Calculated properties

Cu2Al2SO3 in Cm, monoclinic by HSE06 -> theoretical min. direct gap 1.360 eV
TiWS2Te2 in P3m1, trigonal by rVV10 -> enthalpy of formation -0.64 eV/atom
ScTaO4 in C2/c, -3.6% biaxial strain in the (001) plane by HSE06 -> longest center-to-vertex distance in the Sc coordination polyhedron 2.298 angstrom, perpendicular strain ε_⊥ along the (001) normal 3.638 %
Co2Al2SiGe in Imma, orthorhombic by r2SCAN+rVV10 -> mean density of states in a window of roughly ±0.4 eV centred on E_F 0.338 states/eV per atom, spin polarisation in the vicinity of the Fermi level 26.26 %, largest atomic spin magnetic moment 0.612 Bohr magnetons
Ge2Si in I-4m2, tetragonal by PBEsol -> theoretical min. direct gap 0.437 eV
Fe3MoAl2 in P3m1 by LAK -> total magnetic moment per atom 1.21 Bohr magnetons per atom
CuAg7Ge in Imm2, orthorhombic by PBEsol -> mean density of states in a window of roughly ±0.4 eV centred on E_F 0.278 states/eV per atom, G_Hill 28.64 GPa, Hill-averaged Young's modulus 79.47 GPa, highest zone-center phonon frequency of the computed cell 165.7 cm-1, formation energy referenced to the I4/mmm phases of Cu8Ge and Ag8Ge 37.63 meV atom⁻¹, Voigt-Reuss-Hill Poisson ratio ν_VRH 0.388
TiPdAu in I4mm by HSE06 (remark: doubtful: it includes the strain energy of another functional's geometry) -> enthalpy of formation -0.68 eV/atom
Na2InSbI6 in R3, rhombohedral by HSE06 -> theoretical band gap E_g 1.73 eV
2H-TaSe2 in P63/mmc, +1.6% uniaxial strain along [1-100] by SCAN -> mean density of states in a window of roughly ±0.2 eV centred on E_F 0.789 states/eV per atom
CoAgSn2 in P-3m1, trigonal by r2SCAN -> ρ(300 K) 14.7 μΩ cm
Y2RuP in Amm2 by HSE06 -> enthalpy of formation -1.05 eV/atom
Pb2AlNbO6 in Pmm2, orthorhombic by PBEsol -> hole effective mass (harmonic mean over directions) 0.463 m₀, G_Hill 87.60 GPa, Hill-averaged Young's modulus 221.7 GPa, Voigt-Reuss-Hill Poisson ratio ν_VRH 0.266, longitudinal wave velocity of the polycrystalline aggregate 5.652 km s⁻¹
Ge5S2Te3 in Cm, monoclinic by r2SCAN (remark: without LO-TO splitting) -> top zone-centre optical mode 270 cm-1
WRh5Al4 in P4/mmm, tetragonal by SevenNet-l3i5 (machine-learned potential) (remark: without LO-TO splitting) -> top zone-centre optical mode 370 cm-1
ScLaZnIn in F-43m by MACE-MPA-0 (machine-learned potential) -> longitudinal wave velocity of the polycrystalline aggregate 3.696 km s⁻¹, polycrystalline shear wave velocity 1.850 km s⁻¹, elastic Debye temperature θ_D 211.1 K
N2SeS2O2 in C2/c, monoclinic, at 2 gigapascals by LDA (remark: without LO-TO splitting) -> top zone-centre optical mode 1174 cm-1
InGaP2 in P3m1, trigonal, [1-100] axis strained by -2.25%, remaining dimensions unchanged by PBEsol -> theoretical band gap E_g 0.63 eV [measured: unstrained In0.5Ga0.5P (alloy): band gap 1.99 eV (13 K, direct)]
CsAg2RhF6 in R-3, rhombohedral, uniaxial strain ε = +0.8% along [11-20] by r2SCAN+rVV10+SOC -> strain energy per atom 0.085 meV atom⁻¹, uniaxial normal stress (compression negative) 0.195 GPa
Y2C (diyttrium carbide) in P63/mmc, hexagonal by PBEsol -> atomic volume 22.6 A^3/atom [measured: Y2C (R-3m): volume 22.71 Å³/atom (diffraction)]
MgZr3 in P63/mmc, hexagonal by r2SCAN (remark: doubtful) -> ρ(300 K) 128.3 μΩ cm
CsIF6 (cesium hexafluoroiodate(V)) in R-3m, rhombohedral by LDA -> enthalpy of formation -2.19 eV/atom
Pb3ZrTi2O9 in P4mm, tetragonal by PBEsol (remark: doubtful: it relaxed to a cell whose proportions differ from the given one's by over 8%) -> hole effective mass (harmonic mean over directions) 0.500 m₀, G_Hill 42.80 GPa, Hill-averaged Young's modulus 112.8 GPa, c11 235.2 GPa, c12 96.99 GPa
NbRhNi4 in F-43m, cubic by r2SCAN -> lattice parameter a 6.598 angstrom, D_calc 9.958 g/cm^3, average distance from each atom to its closest neighbor 2.459 angstrom, mean Ni–neighbor distance (6 nearest neighbors) 2.333 angstrom